Formula & Symmetry & System & Theory & Remark & Result & measured \\
\hline
Ru(0001) (clean surface) & - & reaction triazole → C2H3N3* (with its ring open; triazole = 1,2,4-triazole), 1.01 nm² cell & r²SCAN+rVV10 & - & atoms-in-molecules (AIM) charge of the reacting Ru atom at the transition state 0.23 e & - \\
monolayer Ga2S3 in the α-In2Se3 structure & - & at -4% biaxial strain, uniform polarization reversal at fixed lattice, starting with the fourfold metal below and sixfold above, s is the path length over all atoms & r²SCAN+rVV10 & not checked against measurements & energy relative to the start at s = 2.17 Å 111.3 meV per 5-atom cell & - \\
Sr-doped monoclinic Hf0.5Zr0.5O2 (P21/c) with Sr on 3.12% of cation sites and charge-compensating vacancies on 1.56% of O sites & - & clamped to the polar phase's (001) plane at +1% biaxial strain, in its own lowest orientation, one quasi-random Zr16Hf15SrO63 cell & DFT (LDA) & not checked against measurements & mean static relative permittivity at constant strain 19.1; ε⊥ at constant strain (long axis ∥ film normal, twofold axis in the film plane) 15.8; average high-frequency dielectric constant ε∞ 5.11; minimum principal static dielectric constant (clamped, constant strain) 15.5; ε2^S (static, ε1^S ≤ ε2^S ≤ ε3^S, principal values) 20.5; largest principal static εr at constant strain 21.1 & - \\
La-for-Zr substitution in a monoclinic ZrO2(010) stack with TiN(001) electrodes on both sides and 5.5 extra O per nm² & - & 2.8 Å from the electrode's outer plane at interface 1, at a site bonded to 7 O, 9.2×10¹³ per cm² & DFT-HSE06 & one site in one model; includes a wider rearrangement of the stack; another form of the defect shifts it differently; only its sign was checked against measurements & Δφbn (positive if EWF rises) 0.28 eV & - \\
AuCu3-type LaSn3 & - & - & RPBE & the lattice has imaginary phonons at 295 K in one or more functionals & a 4.8644 angstrom & a = 4.774 Å (quoted from Gambino et al.) \\
SiF2N(CH3)2(ads) → SiFN(CH3)2(ads) + F(ads) on NiSi(111) with mixed Ni/Si termination & - & - & harmonic transition-state theory on r²SCAN+rVV10//rev-vdW-DF2 & the same calculation in rev-vdW-DF2 missed its lab check on barriers; no saddle, as the path falls straight to the products & log10 of the forward rate constant in s⁻¹ at 200 °C 4.5; log10 of the forward rate constant in s⁻¹ at 300 °C 6.1; log10 of the forward rate constant in s⁻¹ at 400 °C 7.3 & - \\
Cu2O & Pn-3m & vacancy of Cu, charge -1, atom: Cu with 2 O at 1.84 Å, 3.0 Å from the defect & HSE06 ΔSCF on r²SCAN geometries & such values missed their lab check, which had only other elements & ΔEB(Cu 2p) relative to the perfect crystal -0.57 eV & - \\
an As dangling bond (backed by three Ga) near the interface of HfO2 on GaAs(110) & - & 1.3 Å into the GaAs from interface 1, the upper (110) face of GaAs against HfO2, total charge 0, reaction: As• + H2 → As-H + H & HISS & one path at one site in one model; the released atom ends up bonded, not free; an end point may not be fully relaxed; not checked against measurements & reverse activation energy 0.15 eV & - \\
SiOCH, modeled as methylated amorphous SiO2 with 2.8 Si-CH3 and 1.4 OH per nm² & - & MoO2Cl2 adsorbed on a full inhibitor layer of butylphosphonic acid (bound by BuPO3H2 + OH* → PC4H10O3* + H2O; 0.7 per nm²), 1.45 nm² cell & HSE06-D3(BJ)//r²SCAN+rVV10 & not checked against measurements; one patch of a glass that a learned potential made; the slab may have a lower form & molecular adsorption energy (negative if bound) -1.09 eV & - \\
GeAsSe & Pnna, orthorhombic & cobalt interstitial & DD-RSH-CAM & a lower state may be missing; less sure for a partly filled d or f shell; this method missed its lab check & ε(2+/+) − Ev 1.99 eV; Ec − ε(2+/+) 0.49 eV & - \\
reaction Mo(N(CH3)2)4* → Mo(N(CH3)2)3* + N(CH3)2* on Mo(110) precovered with 4.6 NH per nm² & - & 1.75 nm² cell & harmonic transition-state theory on RPBE//rev-vdW-DF2 & may be too fast, as any rise to the separated fragments isn't counted & log10 of the reactive uptake coefficient at 300 °C, excluding site blocking by the layer -16.6 & - \\
Ni3Sn & P6_3/mmc, hexagonal & - & DFT-r2SCAN & not checked against measurements & AFS (sum of spin-up and spin-down) 24.1 Å⁻²; vF (Fermi-surface average) 4.24 ×10⁵ m/s; N(EF) 0.523 states/(eV atom) & - \\
an O vacancy in amorphous In-Ga-Zn oxide (In:Ga:Zn = 1:3:6) & - & 154-atom sample no. 2, Fermi level at the conduction band minimum, against ½O2 & HSE06 (relaxed in HSE06) & a learned potential made the glass; not checked against measurements; corrected for the glass's own relaxation & E_form,min + E_mig (long-range), charge +2 4.24 eV & - \\
SiH4* -> SiH3* + H* on δ-Ni2Si(100) with Ni termination, in the b < a < c setting & - & - & r²SCAN+rVV10//rev-vdW-DF2 & the same calculation in rev-vdW-DF2 missed its lab check & activation barrier relative to the adsorbed reactant 0.15 eV; apparent activation energy relative to the gas-phase reactant -1.86 eV & - \\
gas-phase dissociative ionization e⁻ + MoCpH(CO)3 → MoCpH(CO)2⁺ + CO + 2 e⁻ & - & - & ωB97M-V//ωB97X-D3(BJ) & not checked against measurements; far from the other functionals & thermodynamic threshold (T = 0 K) 9.10 eV & - \\
Al & Fm-3m, cubic & (111) cleavage with Sc replacing Al atoms at the fracture plane, 3.63 Sc per nm² or 1 per 4 primitive cells of the plane, neutral cell, cut between atomic planes 2.30 Å apart & DFT-r2SCAN & - & normal traction Tn at rigid opening δ = 2.2 Å 2.59 GPa & - \\
Ga-Zn-O in the amorphous phase (Ga:Zn at. ratio 1:1) & - & O atom (neighbours Ga at 1.83 Å (which has 4 O), Ga at 1.85 Å (4 O), Zn at 1.99 Å (4 O); 2.5 Å from the defect) at interstitial H (charge -1; as H on metal; nearest metals Zn at 1.6 Å, Zn at 1.9 Å, Ga at 2.2 Å, Ga at 3.0 Å and Ga at 3.1 Å) & LAK on r²SCAN geometries & such values missed their lab check; a learned potential made the glass; usually not the lowest form at this charge & oxygen-17 quadrupolar coupling C_Q 5.09 MHz; EFG asymmetry parameter η 0.58 & - \\
a-InGaZnO4 at a low density of 5.53 g/cm³ & - & In atom (with a share of the trapped electrons; neighbours O at 2.14, 2.21, 2.23 and 2.29 Å; nearest metal Zn at 2.57 Å; 1.68 Å from the defect) at an O vacancy (charge 0; the missing O was bonded to 3 In and 1 Zn; nearest metals In at 1.7 Å, Zn at 2.0 Å, In at 2.5 Å, In at 2.9 Å and In at 2.9 Å) & DFT-r2SCAN & not checked against measurements; a learned potential made the glass; with the core hole its sign may differ & initial-state indium 1s core-electron binding energy minus its mean value in the film without defects -0.04 eV; In 1s BE shift (initial state only, same atom, defective minus pristine) -0.16 eV & - \\
Al3Ta & I4/mmm, tetragonal & interstitial aluminum, D022 structure & r²SCAN + transition-state theory with r²SCAN vibrations & this method missed its lab check on diffusion in compounds & log10 of the defect diffusion coefficient along the c axis in cm²/s at 300 °C -16.6 & - \\
the gas-phase dissociative ionization e⁻ + TiCl(NH3) → Ti(NH3) + Cl⁺ + 2 e⁻ & - & - & PBE0-D3(BJ)//ωB97X-D3(BJ) & not checked against measurements; a ground state's spin is unsure & thermodynamic threshold (T = 0 K) 18.00 eV & - \\
Si(100)-(2×1), with one NH2 and one H on each dimer, and every NH2 on the same side of the row & - & reacted F2 (split into 2 × F (on Si)), coverage 0.85 per nm² & r²SCAN on r²SCAN+rVV10 geometries & other products may be lower & change in vacuum level on adsorption (after minus before) 0.10 eV & - \\
O2 interstitial in amorphous In-Zn oxide with a cation ratio of In:Zn = 1:1 & - & at a site beside a void where it rests at charge 0 as a triplet O2 molecule, with O bonded to no metal, and O bonded to no metal, Fermi level at the conduction band minimum, against O2 gas & HSE06 (relaxed in HSE06) & a learned potential made the glass; not checked against measurements, and a related check on crystals missed; without dispersion; one site in one model & defect formation energy, q = 0 2.61 eV; defect formation energy, q = -2 0.48 eV & - \\
MoP & P-6m2 & free-standing 0.84 nm thick (10-10) film, 6 atomic layers, unlike faces with the top one P-terminated, with 9.7 N atoms/nm² adsorbed in an ordered layer on the top face, 300 K, current along [1-210] & PBEsol + non-self-consistent spin-orbit coupling on rescaled r²SCAN geometries & not checked against measurements & ballistic-limit G/W 5.52 G₀/nm; area-specific ballistic conductance G_bal/A 0.512 ×10¹⁵ S/m²; (G_bal/A)/(G_bal/A)_bulk 0.816; conductivity relative to bulk at the same constant relaxation time 0.651; ballistic conductance relative to the clean film along the same crystal direction 0.699 & - \\
MgAl2O4 spinel & Fd-3m & Ga on Mg's site, with the pure elements as reservoirs & DFT-HSE06 & a lower state may be missing; not checked against measurements & formation energy (EF = Eg/2) 1.89 eV; equilibrium charge state for a mid-gap Fermi level 1 e; formation energy in the +1 charge state with the Fermi level at the valence band maximum -1.71 eV; formation energy in the 0 charge state with the Fermi level at the valence band maximum 4.80 eV; formation energy in the -1 charge state with the Fermi level at the valence band maximum 11.33 eV & - \\
atomic Br adlayer on Hf/N-terminated HfN(100) & - & 1.03 nm² cell & harmonic free energies on optB88-vdW//rev-vdW-DF2 & not checked against measurements; rough, and ignores reactions & θeq at 200 °C and 10 Pa Br2 8.8 per nm²; θeq at 300 °C and 10 Pa Br2 8.8 per nm²; θeq at 400 °C and 10 Pa Br2 8.8 per nm² & - \\
scission of surface-bound CC(CF3)O into surface-bound CF3CO and a carbon adatom on Rh(211) & - & - & r²SCAN+rVV10//rev-vdW-DF2 & not checked against measurements; the slab's lower magnetic state isn't used & ΔE of reaction with adsorbates at infinite separation -0.16 eV & - \\
wurtzite BeO & - & molybdenum interstitial & DFT-r2SCAN & the guest may have taken a host atom's site & net atomic charge of Mo from Bader analysis, defect charge state +5 2.54 e; net atomic charge of Mo from Bader analysis, defect charge state +4 2.16 e & - \\
reactant complex of the gas-phase reaction Mo(MeCp)(CO)(NO) + HOSiH2OSiH2OH → MoH(OSiH2OSiH2OH)(MeCp)(CO)(NO) & - & singlet; second reactant: a molecular model of a pair of neighbouring silanols; surface modeled: silica & ωB97X-D3(BJ) & - & S − ΣS(free reactants) at 298 K, 1 bar -216.2 J/(mol K); molybdenum–silicon interatomic distance for the additional bond joining the reactants 2.49 angstrom; Mayer bond order (MBO) of the additional Mo–Si bond linking the reactants 0.72; molybdenum–hydrogen interatomic distance for the additional bond joining the reactants 1.73 angstrom; Mayer bond order (MBO) of the additional Mo–H bond linking the reactants 0.61; total Hirshfeld charge of the reactant 1 fragment 0.19 e & - \\
HCOOH on Si0.5Ge0.5(100)-(2×1):H, one H on every dimer atom & - & coverage 0.82 per nm², reacted: CH3O2 (with H from the surface, on Si) & r²SCAN+rVV10 & not checked against measurements; one random arrangement of the alloy; other products may be lower & reactive adsorption energy E_ads vs. gas-phase adsorbate (more negative = stronger binding) -1.10 eV & - \\
Sr3Al2Ge2 & Immm & r2SCAN structure, axes a < b < c & DFT-HSE06 & - & a-axis ρ₀λ figure of merit in the constant-mean-free-path approximation 26.2 ×10⁻¹⁶ Ω m²; ρ₀λ product along b (constant mean free path approximation) 36.5 ×10⁻¹⁶ Ω m²; ρ₀λ product along c (constant mean free path approximation) 433 ×10⁻¹⁶ Ω m²; resistivity × mean free path (constant MFP, based on direction-averaged conductivity) 44.2 ×10⁻¹⁶ Ω m² & - \\
amorphous In-Ga-Zn oxide (In:Ga:Zn = 3:2:1) & - & O atom (bonded to 3 In; 2.92 Å from the defect) at an O vacancy (charge +2; the missing O was bonded to 2 In, 1 Ga and 1 Zn; nearest metals Zn at 2.5 Å, In at 2.8 Å, Ga at 2.8 Å, In at 3.3 Å and In at 3.5 Å) & DFT-r2SCAN & such values missed their lab check; a learned potential made the glass; includes a lasting rearrangement of the glass & oxygen-17 quadrupolar coupling C_Q 5.11 MHz; EFG asymmetry parameter η 0.15 & - \\
zinc-blende SiC & - & boron replacing carbon, in its lowest form at each charge & DFT-HSE06 & the spin is unsure; not checked against measurements & minimum eigenvalue of the elastic dipole tensor P(q = +1), electron chemical potential at the VBM (positive for a defect that expands the host) 3.8 eV; middle of the three eigenvalues of the elastic dipole P, charge state q = +1, Fermi level pinned at the VBM, P > 0 for expansion 3.8 eV; maximum eigenvalue of the elastic dipole tensor Pij for q = +1 and EF = E_VBM (positive = expansive) 12.8 eV & - \\